Calculated properties

Within PBEsol, Co$_{8}$RhIr (#10) (1 + 1 superlattice) is found to have a volume of 11.2 Å³ per atom.

Within MACE-MPA-0 (machine-learned potential), NiMn$_{3}$ (#187) is found to have a volume of 11.1 Å³ per atom.

A-type Y$_{2}$O$_{3}$ (#164) was studied in r2SCAN, where its volume equals 13.5 Å³ per atom. When Y2O3 (Ia-3) is measured, the volume is 14.91 Å³/atom (diffraction).

IrSrO$_{3}$ (#63) was studied in PBEsol (remark: doubtful), where its volume equals 12.1 Å³ per atom.

Within PET-OMat-S (machine-learned potential), Nb$_{6}$GeSb (#200) (1 + 1 superlattice) is found to have a volume of 18.1 Å³ per atom.

Within MACE-MPA-0 (machine-learned potential), CuCNSe (#186) is found to have a volume of 19.8 Å³ per atom.

Ga$_{2}$Ni$_{2}$IrRuLi$_{2}$ (#115) (2 + 2 superlattice) was studied in PBEsol, where its volume equals 12.0 Å³ per atom.

Within r2SCAN+SOC, CdAuSc$_{2}$ (#123) is found to have a volume of 20.4 Å³ per atom.

Within PBEsol, TaVCo2Ni2Si6 (Pm) (1 + 1 superlattice) is found to have a volume of 13.4 Å³ per atom.

In$_{2}$Zn$_{2}$As$_{2}$SeS (#6) (2 + 2 superlattice) was studied in PBEsol, where its volume equals 24.7 Å³ per atom.

Within PBEsol, Hg$_{2}$Pb$_{2}$S$_{3}$Se (#160) is found to have a volume of 23.5 Å³ per atom.

Within PBEsol, V2Ni3Pd3 (Pmmn) (2 + 2 superlattice) is found to have a volume of 12.4 Å³ per atom.

AlNi$_{2}$Ta (#225) was studied in EAM (force field), where its volume equals 13.7 Å³ per atom.

Within OFR2, WZ InP is found to have a volume of 25.4 Å³ per atom. Measurements on InP (F-43m) find a volume of 25.41 Å³/atom (diffraction).

Within rev-vdW-DF2, TiHfI$_{5}$Br (#8) (1 + 1 superlattice) is found to have a volume of 35.2 Å³ per atom.

Co$_{2}$RhIrMo$_{4}$ (#123) (1 + 1 superlattice) was studied in PET-OMat-S (machine-learned potential), where its volume equals 13.9 Å³ per atom.

Within PBEsol, GaPd$_{2}$CaSr (#3) (2 + 2 superlattice) is found to have a volume of 22.4 Å³ per atom.

Within PBEsol, TaLaO$_{4}$ (#13) is found to have a volume of 13.6 Å³ per atom. In the lab, TaLaO4 (Cmc21) shows a volume of 13.63 Å³/atom (diffraction).

Within r2SCAN, TiCu$_{4}$GeS$_{6}$ (#8) is found to have a volume of 18.4 Å³ per atom.

Ga$_{2}$InAsPSb (#25) (1 + 1 superlattice) was studied in PET-MAD-S 1.6 (machine-learned potential), where its volume equals 25.5 Å³ per atom.

TiRb$_{2}$Cl$_{5}$ (#123) was studied in PBEsol, where its volume equals 29.7 Å³ per atom.

PtNiSrGe (#10) (1 + 1 superlattice) was studied in r2SCAN, where its volume equals 20.8 Å³ per atom.

Pb$_{3}$Ir$_{2}$ (#164) was studied in HSE06 (remark: doubtful: it relaxed to a cell whose proportions differ from the given one's by over 8%), where its volume equals 21.9 Å³ per atom.

Ga$_{6}$Ba$_{2}$SiGe (#39) (2 + 2 superlattice) was studied in r2SCAN, where its volume equals 22.3 Å³ per atom.